PET-OMAD-S (machine-learned potential) predicts that zinc antimonide (Zn5Sb) in R32 has a volume of 18.4 Å³ per atom. Experiment gives Rb2SnCl6 (Fm-3m) a volume of 28.94 Å³/atom (diffraction). DFT (PBEsol) gives vacancy-ordered double perovskite Rb2SnCl6 a volume of 28.6 Å³ per atom. PET-MAD-S 1.6 (machine-learned potential) gives TiTaW6 in Pmmm a volume of 16.2 Å³ per atom. GFN1-xTB (tight binding) predicts that tantalum tungsten molybdenum selenide (TaWMo2Se8) in Pmm2 ((010) biaxial strain, ε = +2.4%) has a volume of 19.9 Å³ per atom. WC gives Mg2CdZnO4 in P3m1 a volume of 13.0 Å³ per atom. PET-OMAD-S (machine-learned potential) gives LaLuAl2O6 in I-42m a volume of 10.5 Å³ per atom. DFT (PBEsol) gives ZrTi2N3 in C2/m (+1.2% biaxial strain in the (010) plane) a volume of 10.4 Å³ per atom. DFT (PBEsol) predicts that hafnium titanium silicide (HfTiSi2) in P21/m ((001) biaxial strain, ε = +1.2%) has a volume of 15.9 Å³ per atom. Experimentally, AlAs (F-43m) has a volume of 22.67 Å³/atom (diffraction). LAK gives zinc blende AlAs in F-43m a volume of 23.5 Å³ per atom. r2SCAN meta-GGA predicts that the Th-Tl compound Th3Tl5 in Cmcm ((001) biaxial strain, ε = +1%) has a volume of 28.8 Å³ per atom. DFT-LDA predicts that magnesium cadmium sulfide (MgCd3S4) in Amm2 has a volume of 23.3 Å³ per atom. PBE+U predicts that cobalt zinc vanadium oxide (CoZnV4O8) in I-4 has a volume of 11.2 Å³ per atom. MACE-MPA-0 (machine-learned potential) gives lutetium scandium aluminum oxide (Lu2ScAlO6) in P4/mmm a volume of 11.2 Å³ per atom. In experiments on Cu (Fm-3m), the volume is 11.81 Å³/atom (diffraction). r2SCAN meta-GGA gives Cu in Fm-3m a volume of 11.5 Å³ per atom. In experiments on Fe (Im-3m), the volume is 11.64 Å³/atom (10 K, diffraction). RPBE predicts that hcp Fe has a volume of 10.5 Å³ per atom. PET-OMAD-S (machine-learned potential) predicts that SnGeTe2 in R3m has a volume of 28.3 Å³ per atom. Experimentally, SrTiO3 (Pm-3m) at ambient pressure has a volume of 11.91 Å³/atom (diffraction). DFT (PBE) gives cubic SrTiO3 in Pm-3m (pressure: 16 GPa) a volume of 11.3 Å³ per atom. DFT (PBEsol) predicts that CrSi4NbN6 in P-3m1 has a volume of 9.0 Å³ per atom. PET-OMAD-S (machine-learned potential) predicts that TiHfCN in R-3m has a volume of 10.7 Å³ per atom. WC predicts that PbSiS3 in R3c (ε_[0001] = -1%, uniaxial) has a volume of 26.5 Å³ per atom. DFT (PBEsol) gives hafnium tungsten oxide (HfWO4) in P4/mmm ((110) biaxial strain, ε = +2%) a volume of 10.4 Å³ per atom. In experiments on BAs (F-43m), the volume is 13.63 Å³/atom (diffraction). DFT-LDA gives BAs in P63/mmc a volume of 17.6 Å³ per atom. DFT (PBEsol) predicts that cobalt nickel oxide (CoNiO3) in R-3 has a volume of 8.6 Å³ per atom. DFT (PBE) gives LiPF6 in R-3 ((0001) biaxial strain, ε = +1%) a volume of 12.1 Å³ per atom. PBEsol+D3 predicts that sodium lithium magnesium fluoride (NaLiMg2F6) in Amm2 ((100) biaxial strain, ε = +2%) has a volume of 10.7 Å³ per atom. PET-OMAD-S+D3(BJ) (machine-learned potential) gives indium gallium telluride (InGaTe2) in P-6m2 a volume of 30.3 Å³ per atom. In the lab, ScAlO3 (Pnma) at ambient pressure shows a volume of 9.30 Å³/atom (293 K, diffraction). DFT (PBEsol) predicts that scandium aluminum oxide (ScAlO3) in R3c (pressure: 5 GPa) has a volume of 9.6 Å³ per atom. Measurements on CuBiS2 (Pnma) at ambient pressure find a volume of 21.85 Å³/atom (diffraction). DFT (PBEsol) predicts that copper bismuth sulfide (CuBiS2) in P3m1 (pressure: 4 GPa) has a volume of 21.2 Å³ per atom. SevenNet-0+D3(BJ) (machine-learned potential) gives tin calcium hafnium oxide (SnCaHf2O6) in Pmm2 (pressure: 6 GPa) a volume of 13.5 Å³ per atom. Experiment gives PtTe2 (P-3m1) at ambient pressure a volume of 24.43 Å³/atom (diffraction). r2SCAN+rVV10 predicts that platinum telluride (PtTe2) in P-3m1 (pressure: 4.5 GPa) has a volume of 23.4 Å³ per atom. DFT (PBE) gives Sn2GeSiO8 in Cmm2 a volume of 10.7 Å³ per atom. rev-vdW-DF2 gives SnTa2CGe2 in P3m1 a volume of 19.1 Å³ per atom.